Ir2FeGa (Fm-3m); r2SCAN meta-GGA; mean Bader atomic volume of iridium: 17.8 Å3; mean Bader atomic volume of iron: 9.2 Å3; mean Bader atomic volume of gallium: 9.9 Å3
ScTa2Ru (Immm); r2SCAN meta-GGA; mean Bader atomic volume of scandium: 10.3 Å3; mean Bader atomic volume of tantalum: 18.5 Å3; mean Bader atomic volume of ruthenium: 22.3 Å3
Co6MgGe6 (P6/mmm); r2SCAN meta-GGA; volume per atom: 12.8 Å^3/atom [lab value: volume 13.27 Å³/atom (diffraction)]
NpPbTlCl6 (P-31c); r2SCAN+rVV10; energy separation to the next valence band of the same spin: 0.00 eV; depth of the opposite-spin valence-band top below the VBM: 1.82 eV
Rb2KOsO4 (I4/mmm); r2SCAN meta-GGA; m_e*: 12.00 m₀
Be12Cr (I4/mmm); r2SCAN meta-GGA; net magnetic moment μ: 0.15 μ_B/atom [lab value: saturation moment per atom 0.023 μB (Mn12Th type)]
Pd6Ge2As (P-62m); r2SCAN meta-GGA; formation enthalpy: -0.47 eV per atom
BiSbTe (Pnma); r2SCAN+rVV10; average partial charge on bismuth by Bader partitioning: 0.56 e; average partial charge on antimony by Bader partitioning: -0.04 e; average partial charge on tellurium by Bader partitioning: -0.52 e
ZnNiSrBa (R3m); r2SCAN+rVV10; absorption cross section per unit volume of a small sphere in water from 400 to 700 nm: 32 μm²/μm³; absorption cross section per unit volume of a small sphere in water from 700 to 1350 nm: 7.7 μm²/μm³
Zr3Pd2PtIn3 (P-62m); r2SCAN meta-GGA; product of resistivity and electron mean free path along the least favourable axis: 419 ×10⁻¹⁶ Ω m²
Sr3GeN3 (R-3); r2SCAN meta-GGA; energy offset between the first and second valence bands: 0.89 eV
PbCuCo2F8 (Cmmm); r2SCAN+U; calculated smallest direct band-gap energy E_g,dir: 1.22 eV; bandgap calculated with spin–orbit coupling (SOC): 1.21 eV
Al3Cu4MgLa2 (P-4m2); r2SCAN meta-GGA; L* value: 78; redness (a*): 2; b* value: 0.00; C* (CIELAB color): 2
BaCuIn2Sn (I4mm); r2SCAN meta-GGA; L* value: 80; redness (a*): 2; b* value: -3; C* (CIELAB color): 4
NpRbO3 (Pm-3m); r2SCAN+U; calculated E_gap: 1.30 eV
La3Se2S (Immm); r2SCAN+rVV10; minimum La–S interatomic distance: 2.93 angstrom; minimum La–Se interatomic distance: 3.01 angstrom
C6H7NO2 (P-1); r2SCAN+rVV10 shifted to the HSE06 gap; n(0): 1.72; electronic dielectric constant: 2.95; index of refraction at 589 nm: 1.75; optical anisotropy Δn in the long-wavelength limit: 0.290; optical birefringence at 589 nm: 0.317; Abbe's number: 32
GaPd2LaGe (P4/nmm); r2SCAN meta-GGA; zz component of the La electric-field-gradient tensor in its principal axis system: 3.93 ×10²¹ V/m²; asymmetry parameter of the electric field gradient at La: 0.00; La quadrupolar coupling constant C_Q (absolute value): 19.6 MHz; maximum lanthanum nuclear quadrupole resonance (NQR) frequency: 4.20 MHz; zz component of the Ga electric-field-gradient tensor in its principal axis system: -2.30 ×10²¹ V/m²; asymmetry parameter of the electric field gradient at Ga: 0.00
Al5Zn2Sc4 (P2/m); r2SCAN meta-GGA; product of resistivity and electron mean free path along the least favourable axis: 18.0 ×10⁻¹⁶ Ω m²
Co2RbSbBr8 (R-3); r2SCAN+U+rVV10; minimum Co–Br interatomic distance: 2.34 angstrom; minimum Sb–Br interatomic distance: 2.81 angstrom; minimum Rb–Br interatomic distance: 3.80 angstrom
MgY4 (I4/mmm); r2SCAN meta-GGA; formation enthalpy: -0.02 eV per atom
FeLiBr4 (I-4); r2SCAN + spin-orbit coupling; magnetocrystalline anisotropy K: 0.039 MJ/m³; E_MAE: 0.043 meV per magnetic atom
PbNi(SeO3)2 (Pnma); r2SCAN+U shifted to the HSE06 gap; n(0): 2.06; electronic dielectric constant: 4.23; index of refraction at 589 nm: 2.11; optical anisotropy Δn in the long-wavelength limit: 0.104; optical birefringence at 589 nm: 0.112; Abbe's number: 29
PbNp2Br8 (C2/m); r2SCAN+rVV10 shifted to the HSE06 gap; direct absorption onset at α = 1 μm⁻¹: 3.12 eV; calculated absorption onset relative to the band gap: 0.04 eV; direct absorption onset at α = 10 μm⁻¹: 4.53 eV; direct-transition absorption coefficient α(589 nm): 0.00 per μm; ideal solar cell efficiency for a 0.5 μm thick absorber with direct absorption only: 3.1 %
UBeBaN3 (P21/m); r2SCAN meta-GGA; zz component of the Ba electric-field-gradient tensor in its principal axis system: -15.9 ×10²¹ V/m²; asymmetry parameter of the electric field gradient at Ba: 0.50; Ba quadrupolar coupling constant C_Q (absolute value): 90.9 MHz; maximum barium nuclear quadrupole resonance (NQR) frequency: 47.3 MHz; zz component of the Be electric-field-gradient tensor in its principal axis system: -0.61 ×10²¹ V/m²; asymmetry parameter of the electric field gradient at Be: 0.04
C12H14N2O6S (C2/c); r2SCAN+rVV10; calculated E_gap: 4.06 eV
AlInF4 (I4/mcm); r2SCAN meta-GGA; occupation n_2p per F atom: 5.7; DOS-weighted average of E − E_VBM over occupied F 2p states: -4.37 eV
NiCoAs4 (P2/m); r2SCAN meta-GGA; zz component of the Co electric-field-gradient tensor in its principal axis system: -2.19 ×10²¹ V/m²; asymmetry parameter of the electric field gradient at Co: 0.64; Co quadrupolar coupling constant C_Q (absolute value): 22.2 MHz; maximum cobalt nuclear quadrupole resonance (NQR) frequency: 4.55 MHz; zz component of the Ni electric-field-gradient tensor in its principal axis system: -2.66 ×10²¹ V/m²; asymmetry parameter of the electric field gradient at Ni: 0.05
Ni4BaSb12 (Im-3); r2SCAN meta-GGA; 5d-projected local density of states at the Fermi level per eV per barium atom: 0.41; 3d-projected local density of states at the Fermi level per eV per nickel atom: 0.89; 5s-projected local density of states at the Fermi level per eV per antimony atom: 0.11; 5p-projected local density of states at the Fermi level per eV per antimony atom: 0.46
Zr2Se2S (Immm); r2SCAN meta-GGA; minimum Zr–S interatomic distance: 2.55 angstrom; minimum Zr–Se interatomic distance: 2.69 angstrom
Cd2P3I (C2/c); r2SCAN meta-GGA; elastic constant C44: 28.5 GPa; elastic constant C55: 23.7 GPa; elastic constant C66: 34.7 GPa; elastic constant C15: -2.6 GPa; elastic constant C25: -2.7 GPa; elastic constant C35: -3.2 GPa
V4O7F5 (P1); r2SCAN+U; minimum V–O interatomic distance: 1.60 angstrom; minimum V–F interatomic distance: 1.89 angstrom